Computed values

When In<sub>6</sub>AsP<sub>5</sub> [C222] is calculated with G0W0 with spin-orbit coupling, the calculated band gap E<sub>g</sub> is 1.20 eV.
When a (113)-oriented surface of Mg<sub>6</sub>AgGa<sub>3</sub> [P2<sub>1</sub>/m] is calculated with r²SCAN, the surface energy γ is 0.69 J/m^2.
We ran r²SCAN on a (001)-oriented surface of Sr<sub>4</sub>ThB<sub>10</sub>C<sub>10</sub> [P4/m] (remark: on the Sr4Th side of (001), next to Th) and found that its r2SCAN activation energy for CH<sub>4</sub> dissociation from the gas phase is 0.56 eV, its dissociation barrier of adsorbed CH<sub>4</sub> (r2SCAN) is 0.65 eV, its r2SCAN transition-state energy for CH<sub>4</sub> dissociation is 0.56 eV and its r2SCAN final-state (FS) energy of CH<sub>4</sub> split into neighbouring adsorbates is -1.16 eV.
We ran r²SCAN on ScCoRu [P4<sub>1</sub>22] and found that its net spin moment is 0.50 μ_B/atom.
In experiments on CuScS2 (P3m1), the volume is 18.40 Å³/atom (diffraction). When CuScS<sub>2</sub> [P3m1] is calculated with r²SCAN, the average volume per atom is 18.1 A^3/atom.
When Ta2CuAl3 [P63/mmc] is calculated with r²SCAN, the ΔE<sub>f</sub> is -0.42 eV atom⁻¹.
When ordered Sn<sub>0.1</sub>Ge<sub>0.9</sub> [I-4] is calculated with the study of doping limits (r2SCAN+rVV10, against HSE06's band edges), the Fermi-level limit for hole doping, measured upward from the top of the valence band is -1.56 eV and the n-type doping limit below the conduction band minimum is -0.45 eV.
We ran GGA-PBEsol on Zr<sub>4</sub>Ni<sub>7</sub>Si<sub>8</sub> [P-42m] and found that its net spin moment is 0.00 μ_B/atom.
We ran r²SCAN on VReN3 [Cmcm] and found that its ΔE<sub>f</sub> is -0.45 eV atom⁻¹.
We ran r²SCAN on CdZn2SiAs2S2 [P-4m2] and found that its ΔE<sub>f</sub> is -0.55 eV atom⁻¹.
When a (100)-oriented surface of Zr<sub>3</sub>Ru<sub>4</sub>Bi [P4/mmm] is calculated with RPBE (remark: on the ZrRu side of (100), nearest to Ru), the E<sub>a</sub>(N<sub>2</sub>(g) dissociative adsorption, RPBE) is 0.15 eV.
When BeSnO3 [R-3c] is calculated with r²SCAN, the average volume per atom is 10.1 A^3/atom.
We ran r²SCAN on a (01-12)-oriented surface of Sr<sub>2</sub>LaN<sub>2</sub>Cl [P-3m1] and found that its surface energy γ is 0.50 J/m^2.
When Mg<sub>2</sub>TaIr<sub>2</sub> [I4/mmm] is calculated with r²SCAN, the compression modulus is 96 GPa.
We ran r2SCAN+rVV10 on Li<sub>3</sub>BiO<sub>4</sub> [P2/c] and found that its ΔE<sub>f</sub> is -1.72 eV atom⁻¹.
When Mn<sub>2</sub>W<sub>3</sub>N<sub>5</sub> [P-6m2] is calculated with r²SCAN, the D<sub>calc</sub> is 11.96 g/cm3, the formation energy ΔE<sub>cp</sub> relative to the most competing phases is 66 meV per atom, the cohesive energy of the solid is 5.96 eV atom⁻¹ and the DOS at E<sub>F</sub> is 0.17 per eV per atom.
We ran r²SCAN on gadolinium orthovanadate [I4<sub>1</sub>/a] and found that its ΔE<sub>f</sub> is -3.23 eV atom⁻¹.
We ran r²SCAN on Mo<sub>24</sub>N<sub>13</sub> [Pm] and found that its D<sub>calc</sub> is 9.47 g/cm3, its formation energy ΔE<sub>cp</sub> relative to the most competing phases is 26 meV per atom, its cohesive energy of the solid is 5.69 eV atom⁻¹ and its DOS at E<sub>F</sub> is 0.44 per eV per atom.
When TlRhO<sub>2</sub>(OH)<sub>2</sub> [P2<sub>1</sub>] is calculated with r2SCAN+rVV10, the ΔE<sub>f</sub> is -0.98 eV atom⁻¹.
When the (111) surface of NiGaAl [F-43m] (no spin) is calculated with r²SCAN, the surface energy γ is 1.40 J/m^2.
When Sr<sub>3</sub>SnI<sub>2</sub> [C2/m] is calculated with r2SCAN+rVV10, the shear modulus is 13 GPa and the elastic modulus (E) is 31 GPa.
When 3R delafossite YCuO<sub>2</sub> is calculated with r²SCAN, the ΔE<sub>f</sub> is -2.60 eV atom⁻¹.
We ran r²SCAN on Ti2B [Fm-3m] and found that its average volume per atom is 13.5 A^3/atom.
We ran r2SCAN+rVV10 on a (10-10)-oriented surface of Ba<sub>3</sub>Th<sub>2</sub>Ge<sub>3</sub> [P6<sub>3</sub>/mcm] and found that its work function Φ is 2.53 eV.
We ran HSE06 on TiGe2O6 [P321] and found that its calculated smallest direct gap is 4.32 eV and its D<sub>calc</sub> is 5.61 g/cm3.
When KNa<sub>2</sub>Ba<sub>2</sub>H<sub>5</sub>Br<sub>2</sub> [I4/mmm] is calculated with HSE06, the calculated smallest direct gap is 4.32 eV.
When LaRu2AsN [Cmcm] is calculated with r²SCAN, the D<sub>calc</sub> is 8.83 g/cm3, the formation energy ΔE<sub>cp</sub> relative to the most competing phases is 27 meV per atom, the cohesive energy of the solid is 5.59 eV atom⁻¹ and the DOS at E<sub>F</sub> is 0.48 per eV per atom.
When Ag<sub>8</sub>Cd<sub>3</sub>MnSn<sub>4</sub>Te<sub>12</sub>S<sub>4</sub> [Pm] is calculated with r2SCAN+rVV10, the compression modulus is 47 GPa.
When BaLa<sub>2</sub>Fe<sub>2</sub>O<sub>7</sub> [I4/mmm] is calculated with r2SCAN+U, the calculated smallest direct gap is 2.82 eV.
We ran the study of a defect (r2SCAN, along one configuration coordinate) on N incorporated on the O sublattice (N<sub>O</sub>) in La<sub>2</sub>Pd<sub>2</sub>O<sub>5</sub> [P4<sub>2</sub>/m] and found that its width of the acceptor-related luminescence band at room temperature is 0.41 eV and its defect Huang-Rhys factor S is 11.0.
When Ti<sub>2</sub>Nb<sub>3</sub>O<sub>7</sub>(PO<sub>4</sub>)<sub>3</sub> [P2/c] is calculated with r²SCAN, the D<sub>calc</sub> is 4.08 g/cm3, the formation energy ΔE<sub>cp</sub> relative to the most competing phases is 64 meV per atom and the cohesive energy of the solid is 6.21 eV atom⁻¹.
When LiGdMgN2 [P3m1] is calculated with r²SCAN, the calculated band gap E<sub>g</sub> is 1.96 eV.